Ca2BeSi2O7 (P-421m): calculated and measured properties

Volume. Experiment gives 11.50 Å³/atom (diffraction). Calculations give 11.53 Å³/atom with revTPSS, 11.41 Å³/atom with DFT-r2SCAN and 11.3 Å³/atom with r2SCAN+rVV10.

Density. Experiment gives 3.03 g/cm³ (gugiaite) and 3.113 g/cm³ (gugiaite, X-ray density). Calculations give 3.15 g/cm³ with r2SCAN+rVV10, 3.09 g/cm³ with revTPSS and 3.12 g/cm³ with DFT-r2SCAN.